Formula; Space group; Case; Method; Calculated band gap [eV]; experiment
AuTi₄SiN₂; P-6m2; -; HSE; 0.00; -
Pb₃SnO₄; I4mm; -; HSE; 1.96; -
L12 Cu3Al; Pm-3m; -; LAK; 0.00; -
CaMgGe; Pnma; -; HSE; 0.31; -
ZnCd₃S₃Te; Pm; +1% (010) biaxial strain; LDA; 0.52; -
tetragonal BaO2; I4/mmm; -; r²SCAN; 2.74; -
Pt₂Ni₃Co; P3m1; -; HSEsol; 0.00; -
Pb₂Zr; Cmcm; -; LDA (VWN); 0.00; -
Hg₂Ge₂P₃Sb; C2; -; LDA; 0.00; -
MoW₂Nb₃; Amm2; -; PBEsol+DMFT; 0.00; -
AgAu₂Pd₂La; Imm2; -; HSE; 0.00; -
AlOsO₄; P2₁/c; -; LDA; 0.00; -
Ag₂Rh₃Sb; P-3m1; -; vdW-DF-cx; 0.00; -
GaCuAu; P3m1; -; HSE; 0.00; -
Sn₂GeS₅Se; P3m1; -; HSE; 0.71; -
CuAu-ordered In₀.₅Ga₀.₅P; P-4m2; +0.5% uniaxial deformation along [001]; DD-r²SCANH; 1.79; unstrained In0.5Ga0.5P (alloy, F-43m): band gap = 1.9 eV (295 K)
chalcopyrite CuAlS2; I-42d; -1.5% biaxial strain in the (110) plane; HSE; 3.09; unstrained CuAlS2 (I-42d): band gap = 3.5 eV (optical absorption and thermoreflectance)
Heusler Fe₂MnSi; -; +1.6% (110) biaxial strain; MVS; 0.00; -
In₄P₂NSb; P3m1; -; optB88-vdW; 0.00; -
Ag3PO4; R3c; -; RS-DDH; 2.67; -
PdCu₃; R-3m; -; vdW-DF-C09; 0.00; PdCu3 (Fm-3m): band gap = 0 eV (a metal, no gap)
Ag₂KPSe₄; I-42m; -; r²SCAN; 0.76; -
BiSeO; I4/mmm; +2% uniaxial deformation along [001]; HSE; 1.21; -
Ba2CuAgN; P4/mmm; -; optB88-vdW; 0.00; -